Calculated properties

r2SCAN+D3(BJ) predicts that C6H12Bi2O8 (P-1) has a computed smallest valence-to-conduction band gap at the same k-point of 2.213 eV.
GW (G0W0 from r2SCAN) predicts that cesium magnesium tin silicide (Cs4Mg2SnSi) (#38) has a computed smallest valence-to-conduction band gap at the same k-point of 0.960 eV.
LDA predicts that ZnSb2Te (#160) (remark: doubtful: the gap is so narrow that the bands may be crossed or inverted) has a computed smallest valence-to-conduction band gap at the same k-point of 0.324 eV.
As measured, GaSe (P63/mmc) has a smallest direct gap of 1.97 eV (powder, diffuse reflectance). HSE06+D3 gives beta-GaSe (P63/mmc) a computed smallest valence-to-conduction band gap at the same k-point of 1.919 eV and a median photon energy hν for optical transitions of 5.849 eV.
TPSSh gives C42H24N16Te2 (#2) (remark: doubtful: the gap is so narrow that the bands may be crossed or inverted) a computed smallest valence-to-conduction band gap at the same k-point of 0.143 eV.
r2SCAN+rVV10 predicts that cesium rubidium tungsten oxide (CsRbWO4) (#82) (in the CsRbOsO4 lattice) has a computed smallest valence-to-conduction band gap at the same k-point of 4.938 eV.
PBEsol gives Tl2NbSCl5 (#107) a computed smallest valence-to-conduction band gap at the same k-point of 1.756 eV.
HSE06 gives Sc2Te3 (scandium sesquitelluride) (#70) (at 1 GPa) a computed smallest valence-to-conduction band gap at the same k-point of 0.561 eV.
GW (G0W0 from PBE) predicts that mercury gallium bromide (HgGaBr4) (#2) (biaxial ε∥ = +3%, (001) plane) has a computed smallest valence-to-conduction band gap at the same k-point of 4.273 eV.
HSE06 gives lithium silver lead selenide (LiAgPbSe2) (#13) a computed smallest valence-to-conduction band gap at the same k-point of 2.066 eV.
HSE06 gives LaYO3 (R-3) (at 9 GPa) a computed smallest valence-to-conduction band gap at the same k-point of 5.970 eV.
GW (G0W0 from HSE06) predicts that antifluorite Rb2O (Fm-3m) (at 1.5 GPa) has a computed smallest valence-to-conduction band gap at the same k-point of 4.250 eV.